Calculated properties

hybrid DFT (HSE06) gives the (100) surface plane of BaRbS$_4$Ta [Pnma] (Rb termination above 2 S, S, Ta and BaS, from the bulk band edges) an ionization energy of 5.94 eV.

r2SCAN+rVV10 gives the (001) surface plane of AsCu$_3$F$_6$O$_2$ [C2/m] (O termination above 3 Cu and, on the other side, F termination above 2 F) an averaged surface energy E$_{surf}$ of 0.25 J m⁻² and a mean surface stress (f$_{xx}$ + f$_{yy}$)/2 (tension positive) of 0.1 N/m.

DFT (r2SCAN) gives the (10-11) surface of Ir2Al5 [P63/mmc] (ending in half a plane of Al over Al and 2 Ir) an E$_{vac}$ − E$_F$ of 4.41 eV.

DFT (r2SCAN) gives ordered LiTa$_{0.125}$Nb$_{0.875}$O$_3$ [R3] an energy above the convex hull of 0.0 meV atom⁻¹, an E$_{coh}$ per atom of 6.16 eV atom⁻¹, a density of 4.99 g/cc, an energy of formation including the spin-orbit interaction of -2.815 eV atom⁻¹ and an atomisation energy per atom including spin-orbit effects of 6.13 eV atom⁻¹.

hybrid DFT (HSE06) predicts that the (001) surface plane of Al$_4$Gd$_4$O$_{11}$ [Pm] (2 O termination above Gd and Al$_2$O, from the bulk band edges) has a conduction band minimum below the vacuum level of 1.56 eV.

hybrid DFT (HSE06) predicts that P on Si's site next to a vacancy of C in 4H-SiC [P63mc] has a (+3/+2) thermodynamic transition level above the valence band edge of 0.59 eV, a (+3/+2) thermodynamic transition level below the conduction band edge of 2.55 eV, a (+2/+1) thermodynamic transition level above the valence band edge of 0.90 eV, a (+2/+1) thermodynamic transition level below the conduction band edge of 2.24 eV, a (+1/0) thermodynamic transition level above the valence band edge of 2.10 eV and a (+1/0) thermodynamic transition level below the conduction band edge of 1.04 eV.

DFT (r2SCAN) gives the (100) surface plane of Al$_{24}$Er$_4$Pt$_9$ [P$\bar{1}$] (Al termination above ErPt$_3$Al$_7$) a surface formation energy of 1.69 J m⁻².

r2SCAN with HSE06 band edges gives Sr vacancy in SrAu2O4 [I41/a] (in equilibrium with the phases into which the crystal would decompose) (remark: further charges may be stable) a defect formation energy of the -2 charge state for E$_F$ at the valence band edge of 7.82 eV.

DFT (r2SCAN) predicts that the (001) surface plane of δ-S$_3$Y$_2$ (S termination above Y and, on the other side, YS termination above S) has an averaged surface energy E$_{surf}$ of 0.62 J m⁻² and a mean surface stress (f$_{xx}$ + f$_{yy}$)/2 (tension positive) of 0.4 N/m.

DFT (r2SCAN) predicts that the (001) surface of Co3Ga2Ge2 [Immm] (ending in Ge over Co) has an E$_{vac}$ − E$_F$ of 4.55 eV.

DFT (r2SCAN) predicts that the (001) surface plane of PtScZn$_2$ [Pmmn] (2 Zn termination above Pt) has a surface formation energy of 1.39 J m⁻².

r2SCAN+rVV10 predicts that Ba$_2$P$_2$S$_6$ [P2$_1$/c] has an enthalpy of formation of -1.40 eV atom⁻¹.

Experimentally, Cu3O8V2 (P-1) has a volume of 11.98 Å³/atom (diffraction). DFT (r2SCAN) gives alpha-Cu$_3$O$_8$V$_2$ a cell volume per atom of 11.9 A^3/atom.

r2SCAN+rVV10 gives the (100) surface plane of Bi$_3$PS$_3$ [P2$_1$/m] (S termination above Bi) a shift of the outer S atoms toward the vacuum, relative to the slab midplane of -0.07 Å.

r2SCAN+rVV10 predicts that C12H14CaN2O8 [C2/m] has an exfoliation energy normalised by in-plane area of 38.6 meV/Å², an E$_{exfol}$/atom of 44 meV atom⁻¹, a depth of the monolayer valence band maximum below the vacuum level of 4.80 eV and a depth of the monolayer conduction band minimum below the vacuum level of 1.66 eV.

hybrid DFT (HSE06) gives Cr$_\text{Ti}$ in Ba$_4$Sb$_4$Ti [P4$_2$/nmc] a (0/-1) thermodynamic transition level above the valence band edge of 0.51 eV, a (0/-1) thermodynamic transition level below the conduction band edge of 0.58 eV, a (-1/-2) thermodynamic transition level above the valence band edge of 0.70 eV and a (-1/-2) thermodynamic transition level below the conduction band edge of 0.39 eV.